Crystal & Symmetry & Case & experiment & Functional & Remark & Result \\
\hline
PtPb2 & Fm-3m, No. 225 & - & - & DFT (r2SCAN) & - & formation enthalpy -0.23 eV per atom \\
spinel MgTi2O4 & - & - & - & PET-MAD-S 1.6 (machine-learned potential) & without LO-TO splitting & ω_max(Γ) 615 cm^-1 \\
MoGaB4 & P6/mmm, No. 191 & - & - & MACE-MPA-0 (machine-learned potential) & - & lowest Γ-point phonon frequency excluding acoustic modes (imaginary reported as negative) 54.41 cm^-1 \\
HfTi3Si2C6 & P3m1, No. 156 & +1.5% biaxial strain in the (0001) plane, other dimensions held & - & DFT (PBEsol) & doubtful & relative permittivity εr (electronic contribution, averaged over directions) 16.29; polarization-averaged long-wavelength refractive index 4.037 \\
Sr2PtO4 & Cmmm, No. 65 & - & - & rMS-RPBEl & doubtful & electron effective mass 2.50 m_0 \\
Ag2CdZrSe2Te2 & Fmm2, No. 42 & - & - & r²SCAN+rVV10 & - & volume per atom 30.3 Å³ per atom \\
β-tellurium(VI) oxide & - & -2% biaxial strain in the (0001) plane & unstrained TeO3 (R-3c): volume 11.27 Å³/atom (diffraction) & TM & - & volume per atom 11.1 Å³ per atom \\
rhombohedral double perovskite Ba2BiSbO6 & - & - & - & vdW-DF & - & formation enthalpy -2.16 eV per atom \\
KAu2SbSe4 & I-42m, No. 121 & on the lattice of KAg2SbSe4 & - & HISS & - & calculated band gap 0.00 eV \\
Cs2SeI4 & I4/mmm & +2.4% biaxial strain in the (001) plane & - & r²SCAN+D3(BJ) & - & lowest Γ-point phonon frequency excluding acoustic modes (imaginary reported as negative) 14.89 cm^-1; relative permittivity εr (electronic contribution, averaged over directions) 3.589; polarization-averaged long-wavelength refractive index 1.895 \\
Sc2InGaN4 & P3m1, No. 156 & +1.6% uniaxial strain along [0001] & - & hybrid DFT (HSE06) & - & calculated Eg (direct) 2.418 eV \\
NbPt2 & I4/mmm, No. 139 & - & - & DFT-LDA & without LO-TO splitting & ω_max(Γ) 184 cm^-1 \\
Tl2BiOF5 & I4mm, No. 107 & on the lattice of Cs2BiOF5 & - & PBE0 & - & calculated Eg (direct) 4.709 eV \\
Ba2La2Cu2S4TeSe & Amm2, No. 38 & - & - & DFT (r2SCAN) & doubtful: the cell and its end members may not have kept one structure & formation energy referenced to the Cmcm phases of BaLaCuS2Se and BaLaCuS2Te 5.507 meV per atom \\
cinnabar-type mercury(II) selenide & - & - & - & MACE-MPA-0+D3(BJ) (machine-learned potential) & - & lowest Γ-point phonon frequency excluding acoustic modes (imaginary reported as negative) 27.12 cm^-1 \\
ScHf3N2S2 & P3m1, No. 156 & - & - & DFT (PBEsol) & - & intrinsic resistivity at 300 K 28.1 uOhm cm \\
CrB-type CaSi & Cmcm & -1% uniaxial strain along [100] & CaSi (Cmcm): a = 4.59, b = 10.795, c = 3.91 Å (diffraction, on the paper's own axes); unstrained CaSi (Cmcm): density 2.39 g/cm³ & DFT (r2SCAN) & - & lattice constant a 4.500 angstrom; unit-cell edge length b 10.72 angstrom; cell parameter along the c axis 3.911 angstrom; density 2.401 g/cc; mean nearest-neighbor separation 2.759 angstrom; min. Si–1NN distance 2.443 angstrom \\
V3In & Pm-3n, No. 223 & - & - & MACE-MPA-0 (machine-learned potential) & - & volume per atom 15.3 Å³ per atom \\
Cu3Ag & I4/mmm, No. 139 & - & - & DFT (r2SCAN) & - & DOS within ~0.2 eV of EF 0.278 states/eV per atom; mean Fermi velocity ⟨vF⟩ 11.52 10⁵ m/s; direction-averaged ωp 9.056 eV; bare in-plane plasma frequency ωp,ab 8.985 eV; ρ0λ averaged over transport directions 7.279 10⁻¹⁶ Ω m²; basal-plane resistivity scaling figure of merit (ρ0λ) 7.331 10⁻¹⁶ Ω m² \\
LaAgMg3In2 & P-4m2, No. 115 & - & - & WC & - & DOS within ~0.4 eV of EF 0.477 states/eV per atom; formation energy referenced to the P4/mmm phases of LaAgIn5 and LaAgMg5 -96.32 meV per atom \\
ScNi2In & Fm-3m & - & - & DFT (PBEsol) & - & volume per atom 14.8 Å³ per atom \\
krypton & Pm-3n, No. 223 & at 3 GPa & Kr (solid, Fm-3m) at ambient pressure: band gap 11.6 eV (single crystal) & optPBE-vdW & - & calculated band gap 7.01 eV \\
AuAlS2 & R-3m, No. 166 & - & - & HSE06+D3(BJ) & - & calculated band gap 2.43 eV \\
Sr2PtCu & R3m & - & - & MACE-MPA-0 (machine-learned potential) & - & volume per atom 32.5 Å³ per atom \\